Au2In2S3Se (space group C2) by r2SCAN+SOC → mean atomic volume 25 A^3/atom
BaPdZn2Si (space group I4mm) by AM05 → D(E) averaged from about 0.2 eV below to about 0.2 eV above E_F 0.462 states/eV per atom
MnCoNiSn (space group F-43m), in the MnCoNiAl lattice by LDA+SOC → D(E) averaged from about 0.2 eV below to about 0.2 eV above E_F 0.903 states/eV per atom, maximum local spin moment 2.942 Bohr magnetons, largest single-atom μ_orb (magnitude) 0.030 Bohr magnetons
Ti4ZnCoN2 (space group Amm2) by HISS → mean atomic volume 12 A^3/atom
Zr2MoAu (space group Fm-3m) by BEEF-vdW → mean atomic volume 19 A^3/atom
Ta5NbC2N4 (space group Amm2) by HSE06 hybrid DFT (remark: doubtful: it includes the strain energy of another functional's geometry) → formation energy -1.0 eV/atom
MgHg3S2Te2 (space group Amm2) by PET-OMAD-S (machine-learned potential) → lowest optical phonon frequency at Γ (imaginary shown as negative) 11.72 1/cm
GaBNAs (space group P-6m2), (0001) biaxial strain, ε = -1% by r2SCAN+D3(BJ) → unit-cell edge length a 3.243 Å, c 6.923 Å, density ρ 4.463 g/cm³, average nearest-neighbor distance 1.872 Å, d_min(B–first shell) 1.872 Å, d_max from B to its first coordination shell 1.872 Å
Ti3TaAl4 (space group C2/m) by EAM (force field) → mean atomic volume 17 A^3/atom
Mg2NiCu3 (space group R-3m) by DFT-LDA → formation energy -0.2 eV/atom
CaZnGe (space group P6_3/mmc) by vdW-DF3-opt1 → mean atomic volume 21 A^3/atom
CdI2-type hafnium diselenide, sheared by +1.5% between the [1-100] and [0001] axes by rVV10 → total energy per atom referenced to zero strain 0.195 meV per atom, shear stress component 0.158 GPa
Mg2NiN2 (space group C2/m), +1.5% biaxial strain in the (001) plane by r2SCAN meta-GGA → d_max from Ni to its first coordination shell 1.902 Å, strain perpendicular to the (001) plane -0.905 %
CsGeO6I (space group P312), on the lattice of RbGeO6I by PBE0 → calculated min. direct gap 5.641 eV
lanthanum tungsten nitride (space group P2_1/m) by DD-RSH-CAM → calculated min. direct gap 3.027 eV [observed: LaWN3 (R3c): smallest direct gap 2.2 eV (powder)]
Ga5PAsSb3 (space group R3m) by GGA-PBEsol → formation energy -0.2 eV/atom
KLiSe (space group P4/nmm) by PET-OMAD-S (machine-learned potential) → shear modulus (VRH average) 15.37 GPa, VRH-averaged elastic modulus E 38.18 GPa, elastic stiffness constant C11 48.69 GPa, elastic stiffness constant C12 11.34 GPa, elastic stiffness constant C13 16.55 GPa, elastic stiffness constant C33 36.37 GPa
In4N2PAs (space group I-4), (001) biaxial strain, ε = +1.5% by r2SCAN meta-GGA → unit-cell edge length a 5.612 Å, c 10.54 Å, density ρ 5.932 g/cm³, average nearest-neighbor distance 2.298 Å, d_min(In–first shell) 2.199 Å, d_max from In to its first coordination shell 2.205 Å
fcc silver by GGA-PBEsol → intrinsic resistivity at 300 K 2 uOhm cm [observed: resistivity 1.59 μΩ cm (DC)]
WMo2Co2 (space group I4mm) by r2SCAN meta-GGA → D(E) averaged from about 0.4 eV below to about 0.4 eV above E_F 0.605 states/eV per atom, spin polarisation in the vicinity of the Fermi level -35.86 %, maximum local spin moment 1.314 Bohr magnetons
Sn3Ge2Pb (space group I-4m2) by rev-vdW-DF2 → incompressibility 36 GPa
PNO (space group Cc), (001) biaxial strain, ε = +1% by HSE06+BSE → E_b (lowest direct exciton) 1.531 eV, lowest bright exciton energy 5.894 eV, RI at 589 nm (incl. excitons) 1.866
AlInGa2N2As2 (space group Pm), +4.5% biaxial strain in the (001) plane by HSE06 hybrid DFT → calculated min. direct gap 0.528 eV, total energy per atom referenced to zero strain 44.09 meV per atom, average in-plane normal stress (+ tensile, − compressive) 8.687 GPa
Lu3TaN4 (space group Cmmm) by OFR2 → formation energy -1.9 eV/atom
MgCdZn4O6 (space group P3m1) by r2SCAN meta-GGA → electron effective mass m* 0.23 m0
MnNi5 (space group Cmmm), +1.12% shear strain between [100] and [010] by r2SCAN meta-GGA → lowest optical phonon frequency at Γ (imaginary shown as negative) 188.6 1/cm
LaCu2Al3 (space group P6/mmm) by PET-OMat-S (machine-learned potential) → mean atomic volume 18 A^3/atom
MgCd2As2 (space group P-3m1) by HSE06 hybrid DFT → calculated min. direct gap 0.591 eV
Mo3C (space group Immm) by r2SCAN+rVV10 → mean atomic volume 13 A^3/atom
zinc-blende gallium antimonide, sheared by +2.4% between the [001] and [110] axes by GGA-PBEsol (remark: without LO-TO splitting) → highest optical phonon frequency at Γ 222 1/cm [observed: GaSb (F-43m): highest zone-centre phonon 226 cm⁻¹ (by Raman scattering, on a bulk sample)]
Mg3Sc4Ti (space group P4/mmm) by PET-OMat-S (machine-learned potential) → formation energy 0.0 eV/atom
ScRhCu2 (space group P4/mmm) by r2SCAN meta-GGA (remark: doubtful) → e-ph coupling constant 0.107